Experiment gives Ni2SiO4 (Fd-3m) a formation enthalpy of -1390 kJ/mol, or -2.058 eV/atom (powder, 298.15 K).
Task: estimate the r²SCAN result for gamma-Ni2SiO4 (remark: doubtful: it includes the strain energy of another functional's geometry).
Answer: formation enthalpy -1.99 eV atom⁻¹

Q: What does PBEsol give for TiZrPb2O6 (No. 123)?
A: The formation enthalpy is -2.45 eV atom⁻¹.

Q: What does r²SCAN give for Pd4Te5Se3 (R3)?
A: The formation enthalpy is -0.29 eV atom⁻¹.

Q: What does MACE-MPA-0 (machine-learned potential) give for Nb4Ta2C3N3 (No. 156)?
A: The formation enthalpy is -0.78 eV atom⁻¹.

Task: estimate the PBEsol result for Al2In2Se3S3 (No. 5).
Answer: formation enthalpy -0.72 eV atom⁻¹

Task: estimate the r²SCAN result for WReSe4 (Cm) (remark: doubtful: it includes the strain energy of another functional's geometry).
Answer: formation enthalpy -0.36 eV atom⁻¹

Task: estimate the PET-OMat-S (machine-learned potential) result for a 2D sheet of SnTiSe4 (No. 10) (1-layer slab) (remark: doubtful: it includes the strain energy of another functional's geometry).
Answer: formation enthalpy -0.67 eV atom⁻¹

Task: estimate the PBEsol result for ordered In0.5Ga0.5Te (No. 23).
Answer: formation enthalpy -0.22 eV atom⁻¹

Task: estimate the rSCAN result for BaSrTiNbO6 (Pmmm) (remark: doubtful: it includes the strain energy of another functional's geometry).
Answer: formation enthalpy -3.26 eV atom⁻¹

Q: What does RPBE give for TiMg2GeO6 (No. 146) (remark: doubtful: it includes the strain energy of another functional's geometry)?
A: The formation enthalpy is -2.30 eV atom⁻¹.

Task: estimate the r²SCAN result for Pd6TeSe5 (R32) (remark: doubtful: it includes the strain energy of another functional's geometry).
Answer: formation enthalpy -0.30 eV atom⁻¹

Task: estimate the PBE result for thortveitite-type Cd2As2O7.
Answer: formation enthalpy -1.16 eV atom⁻¹